C10H9BrO3 (P21): calculated and measured properties

### Volume
| source | value | notes |
|---|---|---|
| r2SCAN+rVV10 | 10.42 Å³/atom | calculated |
| expt. | 10.93 Å³/atom | 173 K, diffraction |